Simulation summary

In experiments on MgTe (P63mc), the volume is 33.00 Å³/atom (diffraction). We ran HSE06+D3(BJ) on MgTe (R-3m) and found that its atomic volume is 30.5 Å3/atom.
We ran rev-vdW-DF2 on Pt1 S4 Sn1 (#12) and found that its atomic volume is 20.9 Å3/atom.
When Al4 Ir1 Ni2 Ru1 (#25) is calculated with BLYP, the atomic volume is 13.5 Å3/atom.
When B1 Ca2 F1 O3 (#167) is calculated with B3LYP, the atomic volume is 22.4 Å3/atom.
When Al5 As4 In2 Sb3 (#160) (+1.5% uniaxial strain along [0001]) is calculated with DFT (r2SCAN), the atomic volume is 27.4 Å3/atom.
We ran hybrid DFT (HSE06) on La4NiO8 (Cmmm) and found that its atomic volume is 13.7 Å3/atom.
We ran DFT (r2SCAN) on Cu1 Ga2 Hf1 (#63) and found that its atomic volume is 15.6 Å3/atom.
When N1 Si1 Y3 (#63) (+0.5% biaxial strain in the (001) plane) is calculated with PET-OMat-S (machine-learned potential), the atomic volume is 21.1 Å3/atom.
When Cd1 Pb1 Se4 Sn2 (#65) is calculated with PET-MAD-S 1.6 (machine-learned potential), the atomic volume is 26.7 Å3/atom.
When Bi1 Ge1 Rb1 (#186) is calculated with N12, the atomic volume is 36.4 Å3/atom.
We ran PET-MAD-S 1.6 (machine-learned potential) on Cd1 Cu1 Mg3 Si2 Zn2 (#38) and found that its atomic volume is 17.1 Å3/atom.
We ran hybrid DFT (HSE06) on Au1 S2 Tl1 (#63) and found that its atomic volume is 30.8 Å3/atom.
When Al2 Ga3 Ti3 (#47) is calculated with mBEEF, the atomic volume is 15.5 Å3/atom.
We ran DFT (LDA) on Rb4HfS4 (I-42m) (at 2 GPa) and found that its atomic volume is 33.3 Å3/atom.
When Fe2PdNi5 (Pbam) (-0.5% biaxial strain in the (001) plane) is calculated with EAM (force field), the atomic volume is 11.6 Å3/atom.
In experiments on Sr2NiWO6 (I4/m), the volume is 12.22 Å³/atom (diffraction). When cubic Sr2NiWO6 (#225) is calculated with DFT (r2SCAN), the atomic volume is 12.3 Å3/atom.